Within PET-OMat-S (machine-learned potential), Co2NI [P3m1] is found to have a C44 of 23.82 GPa, a νH of 0.330, a polycrystalline longitudinal sound velocity of 3.744 km/s, a S-wave velocity of the polycrystalline material of 1.887 km/s and an elastic-constant Debye temperature TD of 254.1 K. Ni [Fm-3m] was studied in PET-OMat-S (machine-learned potential), where its shear modulus (VRH average) equals 93.10 GPa, its polycrystalline Young's modulus (Hill) equals 242.8 GPa, its C11 equals 283.6 GPa, its C12 equals 168.2 GPa, its C44 equals 128.3 GPa and its νH equals 0.304. As measured, it has a shear modulus of 76 GPa (electroformed), a Young's modulus of 205 GPa (fcc, polycrystal), a C11 of 251 GPa (298 K), a C12 of 155 GPa (single crystal, mean of published measurements), a C44 of 124.7 GPa (fcc) and a Poisson's ratio of 0.31 (293 K). ordered Hf0.5Ti0.5O2 [Cmmm] was studied in PBEsol, where its computed band gap equals 2.1 eV. In experiments on Hf0.5Ti0.5O2 (orthorhombic, Pbcn), the optical gap is 3.42 eV (film, as deposited, indirect allowed transition, XPS Hf:Ti 0.48:0.52, optical absorption). Within SevenNet-l3i5 (machine-learned potential), IrCoAl2 [P4/mmm] is found to have a volume per atom of 13 Å^3/atom. NbHf6C4N3 [R3m] ((11-20) biaxial strain, ε = -2%) was studied in PBEsol, where its density of states within about 0.4 eV of the Fermi energy equals 0.211 states/eV per atom, its strain energy equals 17.41 meV atom⁻¹ and its average in-plane stress (tensile positive) equals -12.26 GPa. Within PBE+U, MnCoP2O8 [P21/m] is found to have a magnetic moment per atom of 0.0 Bohr magnetons per atom. rutile hafnia [P42/mnm] was studied in AM05, where its C33 equals 482.8 GPa, its C44 equals 105.7 GPa and its νH equals 0.297. Measurements on HfO2 (phase not stated) find a Poisson's ratio of 0.2. Within r²SCAN+D3(BJ)-ATM, Au2LiKS2 [Amm2] ((001) biaxial strain, ε = +1.6%) is found to have a volume per atom of 24 Å^3/atom.